DFT results

Li2CaZrAs4 (P4mm), under biaxial strain of +1.5% in the (110) plane
functional: DFT-PBEsol
mean atomic volume: 19.0 Å^3/atom

La3Cu4Sn4 (I-43m)
functional: PET-OMat-S (machine-learned potential)
mean atomic volume: 23.6 Å^3/atom

HfZrTi2Nb4Ge4 (Amm2), uniaxial [100] strain of +1%
functional: DFT-PBEsol
mean atomic volume: 17.4 Å^3/atom

GdNiGa4Ge2 (R-3m)
functional: DFT-PBEsol
mean atomic volume: 18.3 Å^3/atom

TiCo5 (F-43m), +0.75% biaxial strain in the (001) plane
functional: DFT-PBEsol
mean atomic volume: 11.4 Å^3/atom

Sn3SeTe2 (I4/mmm), at a pressure of 4 GPa
functional: SevenNet-0 (machine-learned potential)
mean atomic volume: 28.6 Å^3/atom

CrBrI2 (Ama2)
functional: r²SCAN+rVV10
remark: not the ground state
mean atomic volume: 33.2 Å^3/atom

Ti6NbAl5 (P2/m), at a pressure of 8 GPa
functional: PET-MAD-S 1.6 (machine-learned potential)
mean atomic volume: 15.4 Å^3/atom

FePtPdCu (F-43m)
functional: MACE-MPA-0 (machine-learned potential)
mean atomic volume: 14.0 Å^3/atom

rock-salt GaTe (Fm-3m), +1.5% uniaxial strain along [001]
functional: DFT-PBEsol
mean atomic volume: 24.6 Å^3/atom
lab value: unstrained GaTe (C2/m): volume = 29.94 Å³/atom (diffraction)

Mg6SnO8 (Fm-3m)
functional: DFT-r2SCAN
mean atomic volume: 10.3 Å^3/atom

ordered GaSb0.5As0.5 (Ima2)
functional: MACE-MPA-0 (machine-learned potential)
mean atomic volume: 28.7 Å^3/atom